First-principles data

Crystal  Symmetry  Case  expt.  Theory  Remark  Calculated E<sub>g</sub> [eV]
HfZrSe<sub>3</sub>Te  No. 156  (0001) biaxial strain, ε = -0.5%  -  r2SCAN+D3(BJ)  -  0.00
NiPtS<sub>2</sub> (nickel platinum sulfide)  No. 164  lattice fixed to that of PdPtS<sub>2</sub>  -  DFT-PBE  -  0.00
SnPBr  P3m1  -  -  r2SCAN+D3(BJ)  -  0.90
ordered AlP<sub>0.5</sub>As<sub>0.5</sub>  No. 160  +3% uniaxial strain parallel to [0001]  -  HSE06@PBE  -  1.98
ZrTa<sub>3</sub>Si<sub>4</sub>C<sub>8</sub>  No. 119  -  -  DFT-PBEsol  -  0.00
BeCl<sub>2</sub> (beryllium chloride)  No. 164  -  -  r2SCAN+rVV10  -  6.45
CaPd<sub>2</sub>P<sub>2</sub> (calcium palladium phosphide)  No. 139  (001) biaxial strain, ε = +3%  unstrained CaPd2P2 (ThCr2Si2 type, I4/mmm): band gap = 0 eV (a metal, no gap)  DFT-PBE  -  0.00
In<sub>2</sub>S<sub>2</sub>Se  No. 164  -  -  HSE03  -  0.00
ZnAl2Se4  Fd-3m  -  ZnAl2Se4 (I-4): band gap = 3.68 eV (single crystal, 10 K, direct, from A exciton series limit, E||c, excitonic reflection spectra)  HSE06@PBE  -  2.28
SrGeSe<sub>3</sub>  No. 155  -  -  HSE03  -  0.00
CuAu-ordered Ga2AsP  P-4m2  -1.5% biaxial strain in the (001) plane  unstrained GaP0.5As0.5 (alloy, F-43m): band gap = 2.05 eV  DFT-PBEsol  -  0.97
AlCl3 (aluminium chloride)  C2/m, No. 12  +1.5% equibiaxial strain in (001)  -  GW (G0W0@PBEsol)  -  7.70
Mo4SSe7  Pm  +1.2% uniaxial strain along [100]  -  HSE06@PBE  -  1.12
AlB2N2P  P3m1  -  -  DFT-HSE06  -  0.84
SnSSe  P63mc  on the lattice of WSSe  SnSSe (alloy, P-3m1): band gap = 1.59 eV (nanostructure, diffuse reflectance)  PBE+D3(BJ)  -  0.00
NiIn<sub>2</sub>O<sub>4</sub> (nickel indium oxide)  No. 139  -  -  WC  -  0.00
HfTiN2  P-6m2  -1% uniaxial strain along [1-100]  -  r2SCAN+rVV10  -  0.00
ScCu<sub>2</sub>GaO<sub>4</sub> (scandium copper gallium oxide)  No. 164  -1.6% uniaxial strain parallel to [0001]  -  DFT-PBEsol  -  1.10
galena (PbS)  -  (001) biaxial strain, ε = +2.25%  unstrained PbS (cubic, Fm-3m): band gap = 0.41 eV (298 K)  GW (G0W0@PBE)  -  0.91
ordered AlAs<sub>0.5</sub>Sb<sub>0.5</sub>  No. 156  -  -  DFT-HSE06  -  0.82
ordered Hg<sub>0.5</sub>Cd<sub>0.5</sub>S  No. 8  -  -  DFT-r2SCAN  -  0.59
AsNbO<sub>4</sub>  No. 2  -  -  HSE06@PBE  -  3.83
cubic BaTiO<sub>3</sub>  No. 221  strained +5.4% in shear between [110] and [001]  unstrained BaTiO3 (Pm-3m): band gap = 3.41 eV (thermal gap from high-temperature equilibrium conductivity (above 600 C), conductivity minimum vs PO2)  DFT (LDA)  -  1.58
K<sub>2</sub>TaSbO<sub>6</sub>  No. 123  -  -  DFT (LDA)  -  0.34
ordered MoSe<sub>0.5</sub>Te<sub>1.5</sub>  No. 187  -3% biaxial strain in (0001), no Poisson relaxation  -  rev-vdW-DF2  doubtful: the gap is so narrow that the bands may be crossed or inverted  0.13
BePdF<sub>6</sub> (beryllium palladium fluoride)  No. 148  (0001) biaxial strain, ε = -3.6%  -  HSE06@PBE  -  3.73
InGaPAs  R3m  +1.2% biaxial strain in the (0001) plane  -  DFT-HSE06  -  0.81
InAlPBi  No. 160  (0001) biaxial strain, ε = -3%  -  DFT (LDA)  -  0.00
BiNb2SbS4  P-3m1  -  -  DFT-r2SCAN  -  0.00
Cu<sub>2</sub>ZnSnSe<sub>4</sub> (copper zinc tin selenide)  No. 121  at p = 4 GPa  Cu2ZnSnSe4 (I-4) at ambient pressure: band gap = 1.0 eV (direct)  PBE0  -  1.41
HfS<sub>2</sub> (hafnium sulfide)  -  freestanding sheet  -  HSEsol  -  2.06
VSi4C4Sn  P3m1  -  -  DFT-PBEsol  -  0.00